First-principles data

When Nowotny–Juza LiMgAs is calculated with r²SCAN, the volume is 19.5 Å3/atom. We ran r²SCAN+rVV10 on K3I5 (P4/mmm) and found that its volume is 47.8 Å3/atom. When K2SrWO5 (#63) is calculated with r²SCAN, the volume is 16.7 Å3/atom. We ran r²SCAN on SrRuN2 (P4/mmm) and found that its volume is 14.4 Å3/atom. When Ca4N5 (#55) is calculated with GGA-PBE, the volume is 15.1 Å3/atom. When LiZrIrSn (#216) is calculated with r²SCAN, the volume is 16.8 Å3/atom. We ran r²SCAN on potassium pyrocarbonate (#26) and found that its volume is 14.7 Å3/atom. When lanthanum chromate(V) (#141) is calculated with GGA-PBE, the volume is 15.3 Å3/atom. When Li10Tl2S7 (#160) is calculated with r²SCAN+rVV10, the volume is 18.0 Å3/atom. We ran r²SCAN on BaCaPb (#62) and found that its volume is 38.9 Å3/atom. We ran GGA-PBE on Zr3Nb2Rh3 (#193) and found that its volume is 18.5 Å3/atom. In experiments on AgCuO2 (R-3m), the volume is 12.39 Å³/atom (diffraction). We ran r²SCAN+rVV10 on AgCuO2 (#12) and found that its volume is 11.6 Å3/atom. We ran r²SCAN+U on Mg2NiF7 (#2) and found that its volume is 11.0 Å3/atom. In experiments on BaZr(BO3)2 (R3c), the volume is 13.07 Å³/atom (diffraction). We ran r²SCAN on barium zirconium borate (#167) and found that its volume is 13.2 Å3/atom. In the lab, Li2CaGeO4 (I-42m) shows a volume of 10.89 Å³/atom (diffraction). We ran GGA-PBE on lithium calcium germanate (#121) and found that its volume is 11.3 Å3/atom. We ran r²SCAN on Gd2Ru3Ir (P63/mmc) and found that its volume is 17.9 Å3/atom. We ran r²SCAN on CsYV2O7 (#160) and found that its volume is 20.0 Å3/atom. When Cs2PtSb2 (#65) is calculated with r²SCAN, the volume is 39.3 Å3/atom. Measurements on RbBe2F5 (P1) find a volume of 14.31 Å³/atom (diffraction). We ran r²SCAN on RbBe2F5 (#150) and found that its volume is 14.4 Å3/atom. When UAu2Al2 (#129) is calculated with r²SCAN, the volume is 19.9 Å3/atom. When SrCaTiO4 (Aem2) is calculated with r²SCAN, the volume is 13.0 Å3/atom. When LiVBeH5 (#15) is calculated with r²SCAN, the volume is 8.1 Å3/atom. In the lab, NdAu2In (Fm-3m) shows a volume of 21.71 Å³/atom (diffraction). When L21 NdAu2In is calculated with r²SCAN+rVV10, the volume is 21.9 Å3/atom. We ran r²SCAN+U on CsMnO2 (#141) and found that its volume is 20.0 Å3/atom. When CsBaF3 (#161) is calculated with r²SCAN0, the volume is 24.7 Å3/atom. When Rb2SeS4 (#12) is calculated with r²SCAN+rVV10, the volume is 27.3 Å3/atom. We ran PBE0 on potassium tetrafluoroiodate (#140) and found that its volume is 19.9 Å3/atom. When Ru6IrB3 (#186) is calculated with r²SCAN, the volume is 11.4 Å3/atom. We ran r²SCAN+U on Ho2CoPa4O14 (#12) and found that its volume is 12.6 Å3/atom. We ran r²SCAN on uranium monosilicide (#74) and found that its volume is 18.3 Å3/atom. When RbTiCl3 (P63/mmc) is calculated with r²SCAN+rVV10, the volume is 25.4 Å3/atom. When Li2SrAs2 (#11) is calculated with r²SCAN+rVV10, the volume is 20.2 Å3/atom.